| crystal | symmetry | case | experiment | functional | result |
|---|---|---|---|---|---|
| zinc-blende CdS | F-43m | - | - | r²SCAN | net magnetic moment μ 0.00 μ_B/atom |
| CoIr5 | P4/nmm | - | - | r²SCAN | E$_f$ 0.02 eV atom⁻¹ |
| La2NiRuO6 | P2_1/c | - | - | r²SCAN+U | density 7.19 g/cm3; energy relative to competing phases -19 meV atom⁻¹ |
| rhombohedral BaSi(BO$_3$)$_2$ | R-3c, no. 167 | - | - | HSE06 | calculated minimum direct band gap 6.76 eV |
| IrGa3 | P42/mnm | - | - | HSE06 | calculated energy band gap 0.17 eV |
| orthorhombic Li$_2$CrHO$_2$ | Imm2, no. 44 | - | - | r²SCAN | mean atomic volume 8.2 Å³ per atom |
| hexagonal LaNiZn$_4$ | P-6m2, no. 187 | - | - | r²SCAN | K$_0$ 92 GPa |
| monoclinic LiSi$_2$BO$_6$ | C2, no. 5 | - | - | r²SCAN | E$_f$ -2.82 eV atom⁻¹ |
| Rb2AgCoCl6 | C2/m | - | - | r²SCAN+U+rVV10 | E$_f$ -1.39 eV atom⁻¹ |
| tetragonal Mn$_2$Co$_5$Sb | I4$_1$/amd, no. 141 | transition: Curie | - | PBE force theorem | paramagnetic Curie temperature θ$_p$ (force theorem) 1169 K; spin-wave bandwidth (magnetic force theorem) 745 meV; spin-wave stiffness D from the magnetic force theorem 418 meV Å² |
| tetragonal Li$_2$CaHfF$_8$ | I-4, no. 82 | - | volume 11.43 Å³/atom (diffraction) | GGA-PBE | mean atomic volume 11.8 Å³ per atom |
| monoclinic La$_2$TeO$_6$ | P2$_1$, no. 4 | without spin polarization | La2TeO6 (P212121): band gap 4.3 eV (powder, diffuse reflectance) | r²SCAN+rVV10 | calculated energy band gap 3.77 eV |
| Sr2CrRuO6 | R-3 | - | - | PBE+U | maximum atomic magnetic moment μ$_{max}$ 2.28 μB; magnetic polarization J 0.00 T; E(lowest non-FM order) − E(FM) -216 meV per magnetic atom |
| orthorhombic VMn$_4$Fe$_3$Al$_3$ | Cmcm, no. 63 | - | - | r²SCAN | E$_f$ -0.16 eV atom⁻¹ |
| tetragonal ScFeInAl$_4$ | P4/mmm, no. 123 | - | - | r²SCAN | mean atomic volume 17.2 Å³ per atom |
| Ca2EuPd4As4 | Pmmm | - | - | r²SCAN | net magnetic moment μ 0.00 μ_B/atom |